First-principles data

formula; symmetry; method; remark; volume per atom [Å³/atom]; experiment
Ta2MoWN2; P4mm; DFT (r2SCAN); -; 12.4; -
Mg2CrFeAl2O8; Imm2; DFT (r2SCAN); not the ground state; 9.9; -
AgCu₃Rh₃; Cmcm, No. 63; DFT (r2SCAN); -; 13.4; -
Nb₂PdS₃Se₃; Cm, No. 8; r2SCAN+D3(BJ); -; 20.7; -
RuCo2PtAl4; R-3m; DFT (r2SCAN); -; 12.5; -
magnesium telluride (MgTe); Pmmn, No. 59; DFT (r2SCAN); -; 36.1; MgTe (P63mc): volume = 32.42 Å³/atom (diffraction)
Nb₄RhTi₄; I4/mmm, No. 139; PET-MAD-S 1.6 (machine-learned potential); -; 16.9; -
Cl₆NaTl₂Y; R3̄, No. 148; DFT (r2SCAN); -; 29.2; -
MgNi4Ga3; R-3m; r2SCAN+rVV10; -; 12.1; -
InOSr₃; P6₃/mmc, No. 194; DFT (PBEsol); -; 28.2; -
lead orthogermanate (Pb₂GeO₄); Fddd, No. 70; DFT (r2SCAN); -; 16.3; -
GeI₄Pb; C2/m, No. 12; rVV10; -; 39.8; -